formula; space group; system; functional; theoretical band gap E_g [eV]; experiment
Mg3CdZn2S6; Cm; -; HSE; 3.54; -
Sn3Br2I4; P-3m1; -; evGW0@PBEsol; 2.66; -
C12H14Ru; P212121; -; HSE06+D3(BJ); 4.21; -
Hf2S2SeTe; Cm; under 4 GPa; rev-vdW-DF2; 0.00; -
InGaS3; P61; at 1.5 GPa; M08-SO; 5.23; InGaS3 (P61) at ambient pressure: band gap = 2.73 eV (imaging spectroscopic ellipsometry)
Hg5CdS3Se3; P3m1; using the Hg5ZnS3Se3 cell parameters; HSE; 0.26; -
Cu2CdSnTe4; I-4; -; revPBE0; 1.14; -
PbCuF4; C2/m; -; DD-r²SCANH; 5.92; -